r²SCAN predicts that tetragonal Ba2SrPbSn4O12 (space group I4/mmm) has a density of 7.421 g/cm³, a mean distance to the nearest neighbour of 2.215 Å, a lattice constant a of 5.806 Å, a lattice constant c of 16.41 Å, a mean distance from Pb to its 12 nearest neighbours of 2.892 Å and a mean distance from Sr to its 12 nearest neighbours of 2.878 Å.
SevenNet-l3i5+D3(BJ) (machine-learned potential) gives neutral Si_Ge (site 3 of 4) in triclinic Ge4SnSiN8 (space group P1) (28-atom supercell, referenced to the pure elements) a formation energy of -2.25 eV.
rev-vdW-DF2 predicts that a free-standing 2D crystal of trigonal CrCl3 (chromic chloride) (space group P3_212) (1-layer) has a calculated band gap of 1.77 eV. In experiments on CrCl3 (2D monolayer of edge-sharing CrCl6 octahedra, R-3), the band gap is 2.68 eV (monolayer, film, 4.3 K, scanning tunnelling spectroscopy).
PBE+D2 predicts that the (111) surface plane of cubic C (carbon) (space group Fd-3m) (4.1 Å film with H-terminated surfaces) has an ionization energy of 4.06 eV.